DFT results

GGA-PBEsol gives orthorhombic NiYC2 in Amm2 a volume of 11.8 Å³/atom.
GGA-PBE gives ScAl3N4 in Pm-3m a volume of 9.4 Å³/atom.
r²SCAN predicts that cotunnite-type SrH2 in Pnma has a volume of 14.9 Å³/atom. When it is measured, the volume is 14.93 Å³/atom (293 K, diffraction).
MACE-MPA-0+D3(BJ) (machine-learned potential) predicts that monoclinic ordered Sb2Se1.5Te1.5 in Pm has a volume of 28.8 Å³/atom.
GGA-PBEsol gives c-Si a volume of 20.1 Å³/atom. In the lab, it shows a volume of 20.02 Å³/atom (300 K, diffraction).
SevenNet-0 (machine-learned potential) predicts that tetragonal SnZr2HfO8 in P-42m has a volume of 11.6 Å³/atom.
MACE-MPA-0 (machine-learned potential) gives tetragonal ordered Cs0.25K0.5Na0.25 in P4/mmm a volume of 73.8 Å³/atom.
GGA-PBEsol predicts that orthorhombic PbCsBrCl2 in Pmn2_1 has a volume of 33.9 Å³/atom.
PET-OMAD-S (machine-learned potential) gives HfVN2 in P-6m2 a volume of 9.8 Å³/atom.
PET-OMAD-S+D3(BJ) (machine-learned potential) gives rhombohedral InTe in R3m a volume of 32.7 Å³/atom. As measured, InTe (Fm-3m) has a volume of 29.22 Å³/atom (diffraction).
r²SCAN gives rhombohedral ordered Mg0.5Cd0.5Te in R3m a volume of 34.5 Å³/atom.
GGA-PBEsol predicts that cubic ordered Na0.75Li0.25H in Pm-3m has a volume of 12.4 Å³/atom.
GGA-PBEsol predicts that thortveitite (Sc2Si2O7) in C2/m has a volume of 11.5 Å³/atom. In the lab, it shows a volume of 11.47 Å³/atom (diffraction).
PET-OMat-S (machine-learned potential) gives monoclinic TiWO4 in P2_1/c a volume of 11.6 Å³/atom.
SevenNet-0 (machine-learned potential) gives orthorhombic PbCsBr3 in Pnma a volume of 40.8 Å³/atom. In the lab, it shows a volume of 39.83 Å³/atom (diffraction).
PBE+D3(BJ) predicts that Sb2SeTe2 in R3m has a volume of 29.7 Å³/atom. In the lab, Sb2SeTe2 (R-3m) shows a volume of 30.32 Å³/atom (302 K, diffraction).